Computed values

Calculations on Ca2AgSbS4 (space group Imma) (62% unlike-species pairs, Imma ordering) with DFT-r2SCAN yield an electronic DOS in a window of about ±0.4 eV centered on the Fermi energy of 0.293 states/eV per atom and an energy relative to the ordered P2/m structure of -9.693 meV/atom.

Calculations on Ni2Zn (space group Immm) with DFT (LDA) yield a ΔE_f of -0.17 eV/atom.

With DFT-r2SCAN, we obtain for ordered CuIn0.25Ga0.25Al0.5S2 (space group Amm2) (+2% uniaxial strain parallel to [100]) a maximum distance from In to its first-shell neighbors of 2.474 Å and a mean transverse strain ε_trans of -0.614 %.

Calculations on Ti3VO8 (space group Immm) (+0.75% biaxial strain parallel to (100)) with DFT-PBEsol yield a magnetic moment of 0.08 μB per atom.

Calculations on bcc iron with SCAN yield a volume of 11.6 Å3/atom. Measurements on it find a volume of 11.84 Å³/atom (diffraction).

With DFT-PBEsol, we obtain for CeGa (space group Cmcm) (+1% biaxial strain parallel to (001)) a ⟨v_F⟩ of 0.657 10⁵ m/s, a spin polarization near the Fermi level of 73.55 %, a largest local magnetic moment (spin contribution) of 0.598 μB, a strain energy E_s of 1.819 meV/atom and a mean in-plane stress σ_∥ (positive = tensile) of 1.120 GPa.

With DFT-PBEsol, we obtain for CaAuGa6 (space group P4/mmm) (at 5 gigapascals) a volume of 18.0 Å3/atom.

Calculations on W2V2CN3 (space group Cmmm) with DFT-r2SCAN yield an electronic DOS in a window of about ±0.2 eV centered on the Fermi energy of 0.703 states/eV per atom.

Calculations on PuIn3 (space group Pm-3m) with PET-OMat-S (machine-learned potential) yield a volume of 25.4 Å3/atom.

With DFT-HSE06, we obtain for LiRuSe3 (space group R-3) an electronic DOS in a window of about ±0.2 eV centered on the Fermi energy of 0.501 states/eV per atom.

Calculations on indium bismuthide (space group P4/nmm) (+1.5% biaxial strain parallel to (100)) with DFT-r2SCAN yield a volume of 31.9 Å3/atom. Measurements on unstrained InBi (P4/nmm) find a volume of 29.88 Å³/atom (diffraction).

With DFT-HSE06, we obtain for Dy3Li3Si2Ge (space group P-62m) (at the lattice parameters of Dy3Ag3Si2Ge) a magnetic moment of 1.67 μB per atom.

Calculations on NbW2Mo4 (space group I4mm) with r2SCAN+rVV10 (remark: doubtful: it includes the strain energy of another functional's geometry) yield a ΔE_f of -0.03 eV/atom.

Calculations on FeCoPd4Ni10 (space group C2/m) with HSE12s yield a theoretical band gap of 0.00 eV.

Calculations on Cu2TlAlSe4 (space group I-42m) with DFT-HSE06 yield a theoretical band gap of 0.40 eV.

Calculations on SrCaMo2O8 (space group I-4) with r2SCAN50 yield a theoretical band gap of 8.30 eV.

With DFT-r2SCAN, we obtain for CrRh2 (space group I4/mmm) a bulk elastic modulus of 275 GPa.

With WC, we obtain for CoNi4Cu3 (space group P2/m) (-1% biaxial strain in the (001) plane) a magnetic moment of 0.41 μB per atom.

Calculations on Cu2GaFeO4 (space group P-6m2) with MACE-MPA-0 (machine-learned potential) yield a C44 of 29.85 GPa, a Poisson's ratio (Hill) of 0.325, a longitudinal wave velocity of the polycrystalline aggregate of 6.019 km/s, a shear sound speed (polycrystalline) of 3.064 km/s and a θ_D from elastic constants of 450.6 K.

Calculations on nickeline (nickel arsenide) (+1.5% biaxial strain parallel to (10-10)) with revTPSS yield an electronic DOS in a window of about ±0.2 eV centered on the Fermi energy of 0.534 states/eV per atom, a ⟨v_F⟩ of 5.753 10⁵ m/s, a strain energy E_s of 3.346 meV/atom and a mean in-plane stress σ_∥ (positive = tensile) of 2.532 GPa.

Calculations on ordered InP0.25As0.5Sb0.25 (space group P-4m2) with DFT-PBEsol yield a theoretical band gap of 0.00 eV.

With SOGGA, we obtain for ScSe3 (space group Cmcm) an electronic DOS in a window of about ±0.2 eV centered on the Fermi energy of 0.199 states/eV per atom.

With PET-OMAD-S (machine-learned potential), we obtain for PbMgSe2 (space group Pmc2_1) a volume of 30.0 Å3/atom.

With PBEsol+DMFT, we obtain for V7Ru (space group I4/mmm) (-3% uniaxial strain parallel to [001]) a largest screened d-shell local moment in the paramagnetic phase of 0.277 μB, a highest instantaneous on-site magnetic moment of the d electrons of 1.904 μB and a quasiparticle mass enhancement factor m*/m_b of 1.270.

With SevenNet-l3i5 (machine-learned potential), we obtain for PtNi4In (space group P-6m2) a frequency of the lowest Γ-point optical mode (negative values denote imaginary frequencies) of -76.51 cm⁻¹.

Calculations on ordered Ga0.2Al0.8As0.2Sb0.8 (space group Imm2) (at 1 gigapascals) with DFT-PBEsol yield a volume of 27.4 Å3/atom.

Calculations on C8H8OS2 (space group P-1) with r2SCAN+D3(BJ) yield a hole effective mass (harmonic mean over directions) of 4.223 m₀.

Calculations on a sheet of NpSO5 (+3.6% biaxial strain in its plane) with DFT-HSE06 yield a largest local magnetic moment (spin contribution) of 1.107 μB.

Calculations on RePd2Co (space group I4/mmm) with HSE12 yield a theoretical band gap of 0.00 eV.

With DFT-HSE06, we obtain for ScGaBr6 (space group Fm-3m) (remark: doubtful) a hole effective mass (harmonic mean over directions) of 1.001 m₀.

Calculations on phosphoric acid (space group Cm) (at 1 gigapascals) with rev-vdW-DF2 (remark: doubtful) yield a hole effective mass (harmonic mean over directions) of 2.996 m₀.

With DFT (LDA), we obtain for NbRhNi2 (space group P4/mmm) (remark: doubtful: it includes the strain energy of another functional's geometry) a ΔE_f of -0.39 eV/atom.